Ag2CdI4 (space group I-42m) by GGA-PBEsol → lowest zone-centre optic mode frequency (negative when imaginary) 32.31 cm⁻¹
tetragonal ZrSnTe (space group No. 129) by r²SCAN (remark: doubtful: the k-mesh, or the interpolation on it, may be too coarse) → unscreened plasma energy averaged over polarisation directions 2.026 eV, basal-plane Drude plasma energy ħω_p 2.429 eV, c-axis Drude plasma frequency 0.721 eV, direction-averaged resistivity scaling figure of merit (ρ_0λ) 65.93 10⁻¹⁶ Ω m², bulk resistivity × MFP, basal plane 46.99 10⁻¹⁶ Ω m², out-of-plane (c-axis) ρλ product 340.2 10⁻¹⁶ Ω m²
monoclinic In2Ga2AlAs3P2 (space group No. 8) by r²SCAN → atomic volume 23.9 A^3/atom
rhombohedral H4PbNCl3 (space group No. 146), external pressure of 4 GPa by r²SCAN → atomic volume 17.5 A^3/atom
monoclinic BaSr2ZnTe4 (space group No. 10) by r²SCAN → calculated band gap 0.86 eV
tetragonal Li2RbPS4 (space group No. 121) by GGA-PBEsol → elastic tensor component C13 17.72 GPa, elastic tensor component C33 40.08 GPa, elastic tensor component C44 12.59 GPa, polycrystalline Poisson's ratio ν (Hill average) 0.285, aggregate compressional wave velocity V_P 4.556 km/s, speed of sound (shear waves, polycrystal) 2.498 km/s
Zn4S2SeTe (space group I-4) by optB88-vdW → formation energy -0.74 eV per atom
trigonal Sc3C2 (space group No. 164), external pressure of 15 GPa by LDA → atomic volume 12.5 A^3/atom
elpasolite Cs2AgInCl6 by r²SCAN → static k value 8.4
tetragonal In3P2Sb (space group No. 119) by GGA-PBEsol → Voigt–Reuss–Hill shear modulus 26.42 GPa, polycrystalline Young's modulus (Hill) 68.56 GPa, elastic tensor component C11 97.67 GPa, elastic tensor component C12 27.92 GPa, elastic tensor component C13 44.49 GPa, elastic tensor component C33 78.86 GPa
hexagonal LaAg3Al2 (space group No. 191) by r²SCAN → atomic volume 20.3 A^3/atom; vs experiment: volume = 20.21 Å³/atom (diffraction)
BaBiAsO6 (space group P312) by r²SCAN → calculated density 6.156 g/cm3, mean nearest-neighbour distance 1.978 Å, cell parameter a 5.277 Å, c-axis lattice parameter 5.785 Å, average nearest-neighbor distance at the 6-coordinate Ba site 2.706 Å
monoclinic In2Ga2PSbAsN (space group No. 6) by GGA-PBEsol → atomic volume 22.4 A^3/atom
GaPO2Se2 (space group P1) by r²SCAN (remark: doubtful) → electron effective mass 0.46 m_e
monoclinic ZrTiSn2S2Se6 (space group No. 8) by r2SCAN+D3(BJ) → formation energy -0.99 eV per atom
monoclinic ScGaAl2N4 (space group No. 6), (100) biaxial strain, ε = -1% by r²SCAN → atomic volume 11.5 A^3/atom